DFT-r2SCAN gives hexagonal Hg2Pd3K (P6/mmm) an atomic volume of 21.2 Å3/atom. DFT-HSE06 gives NaZr2N3O12 (R-3c) (no spin) an atomic volume of 12.1 Å3/atom. DFT-HSE06 gives rhombohedral Al2Sr3O6 (R-3) an atomic volume of 15.4 Å3/atom. DFT-r2SCAN gives orthorhombic Ti3SiN (Cmcm) an atomic volume of 13.0 Å3/atom. DFT-r2SCAN predicts that HfB12 (Fm-3m) has an atomic volume of 7.7 Å3/atom. DFT-r2SCAN gives ReSi7O16 (P1) an atomic volume of 15.5 Å3/atom. r²SCAN+rVV10 gives monoclinic Cr3KS5 (C2/m) an atomic volume of 18.8 Å3/atom. r²SCAN+rVV10 predicts that monoclinic GaLaSe2 (Pm) has an atomic volume of 24.6 Å3/atom. DFT-r2SCAN predicts that Cu16Zn7CoSn8S32 (I-4) has an atomic volume of 19.8 Å3/atom. r²SCAN+rVV10 gives TaSe4 (C2/c) an atomic volume of 24.0 Å3/atom. DFT-HSE06 gives rhombohedral ScLa15Ba8O32 (R-3m) an atomic volume of 20.1 Å3/atom. DFT-r2SCAN gives orthorhombic Ir5Mn (Cmmm) an atomic volume of 14.0 Å3/atom. In experiments on ZnAs2O4 (P21/c), the volume is 14.33 Å³/atom (diffraction). r²SCAN+rVV10 gives leiteite (ZnAs2O4) an atomic volume of 14.1 Å3/atom. DFT-r2SCAN predicts that tetragonal Ga7CuPr2 (P4mm) has an atomic volume of 19.3 Å3/atom. DFT-PBEsol predicts that TlTi2C MAX phase has an atomic volume of 14.9 Å3/atom. r²SCAN+rVV10 predicts that monoclinic IrIn31Te16Se32 (Cm) has an atomic volume of 33.4 Å3/atom. As measured, ZrNa2SiO5 (P21/c) has a volume of 12.52 Å³/atom (diffraction). DFT-r2SCAN gives monoclinic ZrNa2SiO5 (P2_1/c) an atomic volume of 12.6 Å3/atom. DFT-r2SCAN gives Sr8Bi5I (I-4) an atomic volume of 37.9 Å3/atom. r²SCAN+rVV10 predicts that tetragonal AlInBaSe4 (P4/nbm) has an atomic volume of 30.6 Å3/atom. DFT-r2SCAN gives monoclinic Hf4GeSb7 (Pm) an atomic volume of 23.1 Å3/atom. r²SCAN+rVV10 gives CaIn2Se4 (R-3m) an atomic volume of 29.1 Å3/atom. Experiment gives NbYSr2O6 (P21/c) a volume of 14.05 Å³/atom (293 K, diffraction). DFT-HSE06 gives double perovskite NbYSr2O6 an atomic volume of 14.0 Å3/atom. DFT-r2SCAN predicts that hexagonal CuSc4S2 (P6_3/mmc) has an atomic volume of 19.4 Å3/atom. DFT-r2SCAN predicts that CaHf4N5 (I4/m) has an atomic volume of 11.9 Å3/atom.